HSE06+D3 gives zinc(II) oxide (space group F-43m, no. 216) a volume of 11.7 Å³/atom. Measurements on ZnO (P63mc) find a volume of 11.90 Å³/atom (293 K, diffraction). r²SCAN predicts that FeCo3Al2 (space group P4/mmm, no. 123) has a volume of 11.4 Å³/atom. r²SCAN predicts that Os3Si (space group P4/mmm, no. 123) has a volume of 13.3 Å³/atom. r²SCAN predicts that YIr2P (space group Pnma) has a volume of 16.4 Å³/atom. r²SCAN predicts that Tc2FeSi (space group Fm-3m, no. 225) has a volume of 12.8 Å³/atom. HSE06 gives La2ZnNiO6 (space group P2_1/c, no. 14) a volume of 11.5 Å³/atom. r²SCAN gives NiGaCrO4 (space group P4122) a volume of 10.1 Å³/atom. r²SCAN predicts that scheelite-type potassium pertechnetate (space group I4_1/a, no. 88) has a volume of 16.8 Å³/atom. Measurements on KTcO4 (I41/a) find a volume of 16.99 Å³/atom (diffraction). r²SCAN gives Rb4Ag12Al8Cl (space group Imm2, no. 44) (spin-paired calculation) a volume of 23.2 Å³/atom. r²SCAN predicts that YTa(AsO4)2(SO4) (space group Cc, no. 9) has a volume of 16.4 Å³/atom. r2SCAN+rVV10 gives Sr4As2O (space group I4/mmm, no. 139) a volume of 27.1 Å³/atom. r2SCAN+rVV10 predicts that barium calcium carbonate (space group P2_1/m, no. 11) has a volume of 13.1 Å³/atom. In the lab, it shows a volume of 13.32 Å³/atom (diffraction). r²SCAN gives Ti6ZnSb (space group P-6m2, no. 187) (spin-paired calculation) a volume of 16.9 Å³/atom. r2SCAN+rVV10 gives antifluorite K2Se (space group Fm-3m) a volume of 37.0 Å³/atom. Experiment gives it a volume of 37.69 Å³/atom (diffraction). r²SCAN gives HoSc2Fe9 (space group R-3m, no. 166) a volume of 14.6 Å³/atom. r2SCAN+rVV10 predicts that TlSnS3 (space group P-1, no. 2) has a volume of 26.0 Å³/atom. r²SCAN predicts that Sc4RhCu3 (space group Im-3m, no. 229) has a volume of 16.9 Å³/atom. r2SCANh gives Ba2PO3N (space group Pnma) a volume of 16.0 Å³/atom. r²SCAN predicts that Ra2Mg17 (space group R-3m, no. 166) has a volume of 27.3 Å³/atom. r²SCAN gives Sc2MnNi3 (space group R-3m, no. 166) a volume of 14.2 Å³/atom. r2SCAN+rVV10 predicts that InF (space group Pbcm) has a volume of 18.8 Å³/atom. r²SCAN gives Sc5ZrN6 (space group C2/m) a volume of 11.5 Å³/atom. r²SCAN predicts that VCr (space group Pm-3m) (no spin) has a volume of 12.1 Å³/atom. r²SCAN predicts that MgBeTe2 (space group I-42d, no. 122) has a volume of 27.7 Å³/atom. HSE06+D3 gives K3BiTe3 (space group P2_13, no. 198) a volume of 35.7 Å³/atom. Experimentally, K3BiTe3 (P213) has a volume of 39.82 Å³/atom (diffraction). HSE06 gives Ac3Al5O12 (space group Ia-3d, no. 230) a volume of 12.5 Å³/atom. r²SCAN gives Ru36C (space group P-3m1) (no spin) a volume of 13.3 Å³/atom. r2SCAN+rVV10 gives Y3Te2 (space group P-3m1, no. 164) a volume of 30.7 Å³/atom. r2SCAN+rVV10 gives NbTe3 (space group Cmcm) a volume of 26.9 Å³/atom. r²SCAN predicts that Mn2Fe3Al4 (space group P-3m1) has a volume of 13.1 Å³/atom. r²SCAN predicts that NbRh7 (space group Fm-3m) has a volume of 14.1 Å³/atom. r2SCAN+rVV10 predicts that Y3Fe2Ru4 (space group P-1) has a volume of 17.2 Å³/atom.